Q: What does DFT (PBEsol) give for AgPd2Sn4 (R-3m, #166) (fixed AgCu2Sn4 cell) (remark: doubtful)?
A: The DOS within ~0.2 eV of EF is 0.337 states/eV per atom.

Task: estimate the optB88-vdW result for C38-type manganese aluminum germanide (ε_[100] = -1%, uniaxial).
Answer: DOS within ~0.2 eV of EF 0.536 states/eV per atom, spin polarisation near the Fermi level -51.41 % and highest spin magnetic moment among all atomic sites 1.745 μB
Experiment gives unstrained MnAlGe (P4/nmm) an ordered moment of 1.4 μB (powder, for Mn, neutron diffraction).

Q: What does r2SCAN+rVV10 give for Ir7Hg (Fm-3m, #225) (remark: doubtful)?
A: The DOS within ~0.2 eV of EF is 0.970 states/eV per atom.

Q: What does r2SCAN meta-GGA give for CrFe2Ni5 (I4/mmm, #139) (-2% (001) biaxial strain) (remark: doubtful: it relaxed to a cell whose proportions differ from the given one's by over 8%)?
A: The DOS within ~0.2 eV of EF is 0.814 states/eV per atom, the spin polarisation near the Fermi level is -22.87 %, the highest spin magnetic moment among all atomic sites is 3.115 μB, the E_strain is 4.970 meV atom⁻¹ and the average of the two in-plane principal stresses (tension taken as positive) is -2.779 GPa.

Task: estimate the DFT (PBEsol) result for PuRu (Pm-3m, #221) (ε_[110] = +2.4%, uniaxial) (remark: doubtful).
Answer: DOS within ~0.2 eV of EF 2.439 states/eV per atom, average band velocity magnitude at EF 1.696 10⁵ m/s, spin polarisation near the Fermi level 79.86 %, highest spin magnetic moment among all atomic sites 4.421 μB, E_strain 0.132 meV atom⁻¹ and stress along the uniaxial loading direction (positive for tension) 0.478 GPa

Q: What does r2SCAN meta-GGA give for Pt3Te2 (R32)?
A: The DOS within ~0.2 eV of EF is 0.300 states/eV per atom.

Task: estimate the DFT (PBEsol) result for Gd2AgZn (P4/mmm, #123).
Answer: DOS within ~0.2 eV of EF 0.880 states/eV per atom, average band velocity magnitude at EF 2.773 10⁵ m/s, spin polarisation near the Fermi level 4.10 % and highest spin magnetic moment among all atomic sites 7.129 μB

Task: estimate the r2SCAN meta-GGA result for scandium phosphide (P-6m2, #187).
Answer: DOS within ~0.2 eV of EF 0.102 states/eV per atom and energy relative to the NiAs-type phase 231.3 meV atom⁻¹

Task: estimate the DFT-LDA result for Ni2CuSn (P4/mmm, #123).
Answer: DOS within ~0.2 eV of EF 0.532 states/eV per atom, average band velocity magnitude at EF 4.754 10⁵ m/s and energy relative to the Fm-3m phase 20.15 meV atom⁻¹

Q: What does r2SCAN+rVV10 give for TiCo2Al5 (I4/mmm, #139)?
A: The DOS within ~0.2 eV of EF is 0.445 states/eV per atom.

Task: estimate the r2SCAN meta-GGA result for BaRu2Ga5 (Immm, #71).
Answer: DOS within ~0.2 eV of EF 0.480 states/eV per atom, Voigt–Reuss–Hill shear modulus 28.07 GPa, Young's modulus (Voigt–Reuss–Hill average) 71.26 GPa, ν_VRH 0.270, speed of sound (longitudinal, polycrystalline) 3.617 km s⁻¹ and shear sound speed (polycrystalline) 2.031 km s⁻¹

Q: What does HSE06 hybrid DFT give for BaCaN4 (C2) (+3% shear strain between [001] and [010])?
A: The DOS within ~0.2 eV of EF is 0.323 states/eV per atom.

Q: What does BLYP give for HfCo7 (P-6m2)?
A: The DOS within ~0.2 eV of EF is 1.144 states/eV per atom, the spin polarisation near the Fermi level is -56.86 % and the highest spin magnetic moment among all atomic sites is 1.463 μB.

Task: estimate the optB88-vdW result for Sr2Ti2Sb2OF2 (I4/mmm, #139) (-1% (001) biaxial strain).
Answer: DOS within ~0.2 eV of EF 0.419 states/eV per atom, E_strain 1.949 meV atom⁻¹ and average of the two in-plane principal stresses (tension taken as positive) -1.596 GPa

Task: estimate the DFT-LDA result for Ag5Pt2 (I4/mmm) (on the lattice of Ag5Cu2).
Answer: DOS within ~0.2 eV of EF 0.614 states/eV per atom

Task: estimate the DFT (PBEsol) result for Nb4Cr2IrRh (P4/mmm, #123).
Answer: DOS within ~0.2 eV of EF 0.713 states/eV per atom

Q: What does revTPSS give for Hf4BO3 (Pm-3m, #221)?
A: The DOS within ~0.2 eV of EF is 0.431 states/eV per atom.

Task: estimate the WC result for RuSi2 (P4/mmm, #123).
Answer: DOS within ~0.2 eV of EF 0.284 states/eV per atom and average band velocity magnitude at EF 4.381 10⁵ m/s

Q: What does DFT (PBEsol) give for Ti2PtCuAl2 (P-6m2) (-2.4% uniaxial strain along [1-100])?
A: The DOS within ~0.2 eV of EF is 0.862 states/eV per atom, the E_strain is 5.932 meV atom⁻¹ and the stress along the uniaxial loading direction (positive for tension) is -5.343 GPa.

Task: estimate the HSE06 hybrid DFT result for Cu2Cd3Sn (Cmmm, #65).
Answer: DOS within ~0.2 eV of EF 0.267 states/eV per atom

Task: estimate the HSE06+D3(BJ) result for titanium diselenide (R-3m, #166).
Answer: DOS within ~0.2 eV of EF 0.149 states/eV per atom

Q: What does mTASK give for C40 tantalum disilicide (P6422, #181) (ε_[11-20] = +2%, uniaxial)?
A: The DOS within ~0.2 eV of EF is 0.296 states/eV per atom.

Task: estimate the DFT-LDA result for CuAu-type NbIr (ε_[001] = +2%, uniaxial).
Answer: DOS within ~0.2 eV of EF 0.888 states/eV per atom, average band velocity magnitude at EF 6.003 10⁵ m/s and stress along the uniaxial loading direction (positive for tension) 5.886 GPa

Task: estimate the PBEsol+SOC result for Co4AgIr (P4/mmm, #123).
Answer: DOS within ~0.2 eV of EF 1.271 states/eV per atom, highest spin magnetic moment among all atomic sites 1.741 μB and largest single-atom μ_orb (magnitude) 0.089 μB